First-principles data

- SnAgSc (No. 187): r2SCAN volume per atom 20.9 Å³ per atom [experiment: SnAgSc (P-62m): volume = 20.94 Å³/atom (293 K, diffraction)]
- Sn₂Al₃RuY₃ (No. 189): HSE06 N(E) within ~0.2 eV of E_F 0.201 states/eV per atom
- zinc molybdenum oxide (No. 15), 2D sheet, 1 layer: r2SCAN ionization potential 7.96 eV
- In₄Ag (No. 87), (110) surface, 9.8 Å film: mTASK (remark: doubtful: the cells may differ in a second way, such as a distortion that only some of them made, so their differences needn't come from the stated change) work function Φ 3.55 eV
- Al₂In₄P₃As₃ (No. 146): r2SCAN hole effective mass (harmonic mean over directions) 0.209 m_0
- Sn₇Si₅ (No. 6), neutral Sn vacancy defect (Vac_Sn) (site 7 of 7), 24-atom cell: TM computed occupied-unoccupied gap 0.000 eV
- SnPb₃Se₄ (No. 123), (110) surface, 6.1 Å film: PBEsol ionization potential 4.29 eV
- dizirconium silicide (No. 139), (100) surface, 9.7 Å film: LDA (remark: doubtful: it includes the strain energy of another functional's geometry) E_surf 2.25 J m⁻²
- stannite CdAg₂GeSe₄: HSE06 computed smallest direct gap 0.874 eV
- InCu (No. 87), neutral In vacancy defect (Vac_In), 24-atom cell: r2SCAN average outward relaxation of the first-neighbor shell around the defect -0.049 Å, maximum displacement of a host atom from its unrelaxed position 0.228 Å
- Ni9ZnSi2 (P4/mmm), neutral Zn vacancy, 48-atom cell: r2SCAN average outward relaxation of the first-neighbor shell around the defect -0.046 Å, maximum displacement of a host atom from its unrelaxed position 0.059 Å
- InMoO₄ (No. 14): PBEsol (remark: without LO-TO splitting) highest phonon wavenumber at q = 0 (without LO–TO splitting) 697 cm⁻¹